{"formula": "Nb₂Ga", "sg": "I4/mmm", "xc": "DFT (PBEsol)", "V/N [Å³/atom]": 16.7}
{"formula": "BaSI", "sg": "Immm", "xc": "DFT (PBEsol)", "V/N [Å³/atom]": 37.7}
{"formula": "monoclinic AgCNS", "xc": "optB86b-vdW", "remark": "doubtful: it relaxed to a cell whose proportions differ from the given one's by over 8%", "V/N [Å³/atom]": 17.3, "measured": "volume 17.71 Å³/atom (diffraction)"}
{"formula": "Zn2Y2Cu2As3P", "sg": "Cm", "case": "-1% biaxial strain in the (001) plane", "xc": "HSE06 hybrid DFT", "V/N [Å³/atom]": 19.0}
{"formula": "Ta₃C₂", "sg": "P-3m1", "xc": "r²SCAN+SOC", "V/N [Å³/atom]": 12.8}
{"formula": "B2 iron monosilicide", "case": "at p = 6 GPa", "xc": "MS2", "V/N [Å³/atom]": 10.1}
{"formula": "calcium tungstate", "sg": "I4₁/a", "xc": "HSE06 hybrid DFT", "V/N [Å³/atom]": 13.2, "measured": "volume 13.04 Å³/atom (298 K, diffraction)"}
{"formula": "SnSb₃", "sg": "Pmm2", "xc": "HSE06 hybrid DFT", "V/N [Å³/atom]": 30.1}
{"formula": "WHfZrO₆", "sg": "P312", "xc": "PET-OMat-S (machine-learned potential)", "V/N [Å³/atom]": 12.5}
{"formula": "ordered In₀.₅Ga₀.₅As", "sg": "R3m", "xc": "DFT-LDA", "V/N [Å³/atom]": 24.9}
{"formula": "PdP2O6", "sg": "Pmna", "case": "+1.5% uniaxial strain along [100]", "xc": "r2SCAN meta-GGA", "V/N [Å³/atom]": 13.6, "measured": "unstrained PdP2O6 (Pmna): volume 13.41 Å³/atom (diffraction)"}
{"formula": "Pt₂AuMg₃", "sg": "P4/mmm", "case": "at p = 3 GPa", "xc": "HSE06 hybrid DFT", "V/N [Å³/atom]": 15.8}
{"formula": "TaCrCoPt", "sg": "P2/m", "xc": "PET-OMat-S (machine-learned potential)", "V/N [Å³/atom]": 13.9}
{"formula": "Li₂YAlSeS₃", "sg": "Pm", "xc": "vdW-DF-cx", "V/N [Å³/atom]": 18.8}
{"formula": "TiWB₂", "sg": "Amm2", "xc": "rev-vdW-DF2", "V/N [Å³/atom]": 10.2}
{"formula": "Cu₃In₄", "sg": "Cmmm", "xc": "r2SCAN meta-GGA", "V/N [Å³/atom]": 18.6}
{"formula": "Ta₈SiC₃", "sg": "P-3m1", "xc": "r2SCAN meta-GGA", "V/N [Å³/atom]": 14.8}
{"formula": "Si₂CGe", "sg": "P-4m2", "case": "-1% strain applied along the [100] axis", "xc": "GFN1-xTB (tight binding)", "V/N [Å³/atom]": 16.2}
{"formula": "Sr₂RuH₆", "sg": "Fm-3m", "case": "biaxial ε_∥ = +1%, (001) plane", "xc": "r2SCAN meta-GGA", "V/N [Å³/atom]": 12.3, "measured": "unstrained Sr2RuH6 (Fm-3m): volume 12.19 Å³/atom (diffraction)"}
{"formula": "ordered Ga₀.₄Al₀.₆As", "sg": "Cm", "case": "at p = 4 GPa", "xc": "r2SCAN meta-GGA", "V/N [Å³/atom]": 21.8}
{"formula": "Zr₂TiSe₄Te₂", "sg": "C2/m", "xc": "r²SCAN+D3(BJ)", "V/N [Å³/atom]": 26.4}
{"formula": "TiZrTaSe₆", "sg": "P3m1", "xc": "r²SCAN+rVV10", "V/N [Å³/atom]": 23.2}
{"formula": "Ga₂AlAsSb₂", "sg": "I-4m2", "xc": "r2SCAN meta-GGA", "V/N [Å³/atom]": 21.9}
{"formula": "RbPS2", "sg": "Cc", "xc": "HSE06 hybrid DFT", "V/N [Å³/atom]": 31.7}
{"formula": "Hf2Ge", "sg": "I4/mcm", "xc": "HISS", "V/N [Å³/atom]": 19.2}
{"formula": "Ca3BrCl5", "sg": "Amm2", "xc": "DFT (PBEsol)", "V/N [Å³/atom]": 23.7}
{"formula": "Li₂AlGaS₃Se", "sg": "P1", "xc": "PET-OMat-S+D3(BJ) (machine-learned potential)", "V/N [Å³/atom]": 20.1}
{"formula": "Pt₂CuAl", "sg": "P4/mmm", "xc": "DFT (PBEsol)", "V/N [Å³/atom]": 13.6}
{"formula": "gamma''-NbNi₃", "sg": "I4/mmm", "xc": "SevenNet-0 (machine-learned potential)", "V/N [Å³/atom]": 12.5, "measured": "volume 12.14 Å³/atom (diffraction)"}
{"formula": "PbSn", "sg": "Pmma", "xc": "r2SCAN meta-GGA", "V/N [Å³/atom]": 38.6}
{"formula": "Sc₂AlN₃", "sg": "C2/m", "xc": "r²SCAN+D3(BJ)-ATM", "V/N [Å³/atom]": 10.3}
{"formula": "V₅RhAl₂", "sg": "P-4m2", "xc": "DFT (PBEsol)", "V/N [Å³/atom]": 13.3}